Formula & Space group & Case & experiment & Method & Remark & Result \\
\hline
Zn$_4$CuIr$_3$La$_2$ & P$\bar{4}$m2, tetragonal & cell parameters taken from La$_2$Ir$_3$CuAl$_4$ & - & r²SCAN+D3(BJ)+SOC & - & density of states N(E) averaged over approximately E$_F$ ± 0.2 eV 0.397 states/eV per atom \\
AlLaBaO$_4$ & Imma, orthorhombic & - & - & SevenNet-0 (machine-learned potential) & - & lowest q = 0 optical phonon frequency ν$_{opt}$ (minus sign if imaginary) -173.8 cm⁻¹ \\
arsenopyrite-type IrN$_2$ & - & +1% [010] uniaxial strain & - & HSE06 & - & a 4.810 Å; b lattice parameter 4.934 Å; c-axis lattice parameter 4.851 Å; density ρ 13.35 g/cc; mean NN distance 1.623 Å; minimum first-shell distance around Ir 2.040 Å \\
RhCa$_2$ & Pnma, orthorhombic & - & - & OFR2 & - & calculated bandgap energy 0.0 eV \\
A15 Nb3Al & Pm-3n & - & - & HSE06 & - & volume 17 Å³/atom \\
Ni2GeSi & P4/nmm & - & - & GGA-PBEsol & - & ΔH$_f$ -0.4 eV per atom \\
beta-MoMgO$_4$ & C2/m, monoclinic & ε = +4.5% along [100], all other strain components zero & unstrained MoMgO4 (C2/m): band gap = 4.97 eV (single crystal, optical absorption edge) & r²SCANh & - & calculated lowest direct band-gap energy E$_{dir}$ 5.066 eV \\
GaIn$_7$Se$_4$S$_4$ & P3m1, trigonal & +1.5% biaxial strain parallel to (0001) & - & rev-vdW-DF2 & doubtful: the gap is so narrow that the bands may be inverted & m$_e$* 0.09 m₀ \\
FeNi$_3$ & I4/mmm, tetragonal & cell parameters taken from Ni$_3$Al & unstrained FeNi3 (phase not stated): Debye temperature = 400 K (calorimetric, approximate value, specific heat) & GGA-PBEsol & - & polycrystalline shear wave velocity 3.218 km/s; Θ$_D$ (elastic) 481.6 K \\
alpha-Ga$_4$GeO$_8$ & - & -1.5% [010] uniaxial strain & Ga4GeO8 (C2/m): a = 12.169, b = 3.005, c = 9.414 Å (diffraction, on the paper's own axes) & r²SCAN & - & a 12.35 Å; b lattice parameter 2.966 Å; c-axis lattice parameter 9.458 Å; density ρ 5.632 g/cc; mean NN distance 1.852 Å; minimum first-shell distance around O 1.820 Å \\
HfZr2PtTe8 & P2/m & - & - & SCAN+rVV10 & - & density of states N(E) averaged over approximately E$_F$ ± 0.4 eV 0.262 states/eV per atom \\
Sn$_4$PtNiFe$_2$Nb$_4$ & I$\bar{4}$, tetragonal & - & - & HSE06 & - & calculated bandgap energy 0.8 eV \\
Pt$_2$SnSe$_6$ & C2/m, monoclinic & +1% [010] uniaxial strain & - & r²SCAN+D3(BJ) & - & reciprocal of the direction-averaged inverse hole effective mass 0.464 m₀; energy relative to the unstrained structure 0.935 meV per atom; uniaxial tensile stress (negative in compression) 1.285 GPa \\
Na$_2$CsAsO$_4$ & I$\bar{4}$2m, tetragonal & - & - & PET-MAD-S 1.6 (machine-learned potential) & - & lowest q = 0 optical phonon frequency ν$_{opt}$ (minus sign if imaginary) 79.29 cm⁻¹ \\
2H-BaNiO3 & P63/mmc & - & - & r²SCAN & - & calculated lowest direct band-gap energy E$_{dir}$ 1.661 eV \\
ZnCdSb8 & P-1 & - & - & PET-MAD-S 1.6 (machine-learned potential) & without LO-TO splitting & highest-frequency Γ mode without LO–TO splitting 186 cm⁻¹ \\